First-principles data

* lithium vanadium oxide Li₃VO₄ (space group P-43m): DFT (r2SCAN) volume 16 Å³/atom; vs experiment: Li3VO4 (Pmn21): volume = 10.65 Å³/atom (diffraction)
* As₄Te₃ (space group R-3m): r2SCAN+rVV10 density 6.10 g/cm³, energy above competing phases 57 meV/atom, cohesive energy 2.77 eV/atom, states at Fermi level 0.10 per eV per atom
* HfGeF₈ (space group P4₂/m): r2SCAN+rVV10 net magnetic moment 0.0 μB/atom
* intermetallic EuGd₃Al₄ (space group I4/mmm): DFT (PBE) net magnetic moment 0.0 μB/atom